Within r²SCAN+D4, rhombohedral H<sub>3</sub>SBr (R3m, No. 160) (uniaxial strain ∥ [1-100]: +3%, transverse dimensions constant) is found to have a calculated band gap of 4.8 eV.

tetragonal HgZnSn<sub>2</sub>Sb<sub>4</sub> (I-4, No. 82) was studied in PBEsol, where its polycrystalline shear modulus in the Voigt-Reuss-Hill approximation equals 19.82 GPa, its E<sub>Hill</sub> equals 51.93 GPa, its elastic stiffness constant C<sub>11</sub> equals 63.46 GPa, its elastic stiffness constant C<sub>12</sub> equals 36.53 GPa, its elastic stiffness constant C<sub>13</sub> equals 36.42 GPa and its elastic stiffness constant C<sub>33</sub> equals 63.85 GPa.

MgHg3S4 (P3m1) was studied in EV93, where its hole effective mass m<sub>h</sub>* harmonically averaged over directions equals 0.267 m_e.

monoclinic Ta<sub>3</sub>NbC<sub>2</sub>Se<sub>4</sub> (Cm, No. 8) was studied in HSE06+D3(BJ), where its heat of formation equals -0.9 eV atom⁻¹.

triclinic Sr<sub>4</sub>PtPd (P-1, No. 2) was studied in r2SCAN, where its N(E) within ~0.4 eV of E<sub>F</sub> equals 0.470 states/eV per atom.

Within HSE06, Cs2CaCl2I2 (I4/mmm) (+3% uniaxial strain along [100], other dimensions held) is found to have a calculated E<sub>g</sub> (direct) of 5.308 eV.

Within PBEsol, tetragonal SrWS<sub>4</sub> (I4<sub>1</sub>/a, No. 88) (remark: without LO-TO splitting) is found to have a highest optical phonon frequency at Γ of 474 cm-1.

Within HSE06, Nb3W5 (Im-3m) is found to have a volume per atom of 16 Å^3/atom.

orthorhombic CBrN (Pmmn, No. 59) (pressure: 8 GPa) was studied in rVV10, where its calculated band gap equals 3.6 eV.

Cu (Fm-3m) (+2% uniaxial strain along [110]) was studied in r2SCAN, where its e-ph coupling constant equals 0.129 and its mean free path l<sub>e</sub> of conduction electrons at room temperature equals 39.77 nm. Measurements on unstrained Cu (Fm-3m) find an electron–phonon coupling constant of 0.08 (femtosecond pump-probe reflectivity).

Within r²SCAN+D3(BJ), ZrTiPt2Si2 (P-4m2) (-2.4% biaxial strain in the (100) plane) (remark: doubtful) is found to have an average high-frequency dielectric constant of 15.63 and an isotropically averaged refractive index n(λ → ∞) of 3.954.

Within PBEsol, rhombohedral Hf<sub>3</sub>Si<sub>3</sub>N<sub>8</sub> (R-3m, No. 166) is found to have a minimum optical phonon frequency ω<sub>min</sub> at the Γ point (imaginary modes negative) of 115.6 cm-1, an average high-frequency dielectric constant of 8.129 and an isotropically averaged refractive index n(λ → ∞) of 2.851.

Within r2SCAN, tetragonal BiTeO (I4/mmm, No. 139) (same cell size and shape as BiSeO) is found to have a mean nearest-neighbour (NN) spacing of 2.425 angstrom and an average first-shell bond length around the Te site of 2.611 angstrom.

tetragonal BaSiN<sub>2</sub> (I-42d, No. 122) was studied in WC, where its volume per atom equals 14 Å^3/atom. When BaSiN2 (Cmce) is measured, the volume is 15.09 Å³/atom (150 K, diffraction).

tetragonal CaNiSn (P4/nmm, No. 129) was studied in vdW-DF3-opt2, where its N(E) within ~0.2 eV of E<sub>F</sub> equals 0.739 states/eV per atom.

orthorhombic C<sub>2</sub>N<sub>2</sub> (Pbca, No. 61) (pressure: 3 GPa) was studied in HSE06+D3, where its unit cell dimension a equals 5.648 angstrom, its b equals 6.705 angstrom, its c equals 5.813 angstrom, its crystal density equals 1.570 g cm⁻³, its mean nearest-neighbour (NN) spacing equals 1.151 angstrom and its shortest center-to-vertex distance in the C coordination polyhedron equals 1.151 angstrom.

Within optB86b-vdW, ZnAl<sub>2</sub>O<sub>4</sub> spinel (Fd-3m, No. 227) ([111] axis strained uniaxially by -0.75%) is found to have a ΔE vs. the undeformed cell of 0.640 meV/atom and a stress along the uniaxial loading direction (positive for tension) of -2.543 GPa.

cubic KNaCaSn (F-43m, No. 216) was studied in HSE06 (remark: doubtful: it includes the strain energy of another functional's geometry), where its heat of formation equals -0.3 eV atom⁻¹.

orthorhombic Cu<sub>3</sub>Pt (Pmm2, No. 25) was studied in LDA, where its N(E) within ~0.2 eV of E<sub>F</sub> equals 0.325 states/eV per atom and its mean Fermi velocity ⟨v<sub>F</sub>⟩ equals 6.496 10⁵ m/s.

Be2Mg2Se3Te (R3m) was studied in PET-MAD-S 1.6 (machine-learned potential), where its heat of formation equals -1.0 eV atom⁻¹.

rhombohedral Sc<sub>2</sub>InAlN<sub>4</sub> (R3m, No. 160) was studied in rev-vdW-DF2, where its calculated band gap equals 1.0 eV.

MgCd4SSe4 (Imm2) was studied in SCAN+rVV10, where its heat of formation equals -0.8 eV atom⁻¹.

Within AM05, orthorhombic KRbGeAs<sub>2</sub> (Ima2, No. 46) (remark: doubtful: it includes the strain energy of another functional's geometry) is found to have a heat of formation of -0.4 eV atom⁻¹.

tetragonal Sc<sub>6</sub>InN<sub>7</sub> (I4/mmm, No. 139) was studied in PET-OMAD-S (machine-learned potential), where its minimum optical phonon frequency ω<sub>min</sub> at the Γ point (imaginary modes negative) equals 94.06 cm-1.